DFT results

- Cs₄Na₃Ac₇O₁₄ (R3m): r²SCAN (remark: without LO-TO splitting) highest zone-center phonon frequency 412 cm⁻¹
- zinc-blende GeC (F-43m): r²SCAN (remark: without LO-TO splitting) highest zone-center phonon frequency 672 cm⁻¹
- BiBO₃ (R3): HSE (remark: without LO-TO splitting) highest zone-center phonon frequency 1225 cm⁻¹
- NbVO5 (Pmn21): r2SCAN+D4 (remark: without LO-TO splitting) highest zone-center phonon frequency 995 cm⁻¹
- PbTiO3 (Cmcm): HSE (remark: without LO-TO splitting) highest zone-center phonon frequency 852 cm⁻¹ [lab value: PbTiO3 (tetragonal perovskite, P4mm): highest zone-centre phonon 626.8 cm⁻¹ (ceramic, 300 K, unpolarised Raman)]
- PbBrCl₃ (P1̄): r2SCAN+rVV10 (remark: without LO-TO splitting) highest zone-center phonon frequency 296 cm⁻¹
- CsHfF5 (P4/mmm): r²SCAN (remark: without LO-TO splitting) highest zone-center phonon frequency 604 cm⁻¹
- K2PdSe2 (Immm): r2SCAN+rVV10 (remark: without LO-TO splitting) highest zone-center phonon frequency 234 cm⁻¹
- CuInGeS₄ (I4̄): r2SCAN+rVV10 (remark: without LO-TO splitting) highest zone-center phonon frequency 376 cm⁻¹
- Na2WO4 (Fd-3m): r²SCAN (remark: without LO-TO splitting) highest zone-center phonon frequency 942 cm⁻¹ [lab value: highest zone-centre phonon 925 cm⁻¹ (cubic spinel, powder, 300 K, Raman spectroscopy)]
- CdGaAlTe₄ (I4̄): r2SCAN+rVV10 (remark: without LO-TO splitting) highest zone-center phonon frequency 316 cm⁻¹
- RbSb₄O₆Cl (P6/mmm): r2SCAN+rVV10 (remark: without LO-TO splitting) highest zone-center phonon frequency 752 cm⁻¹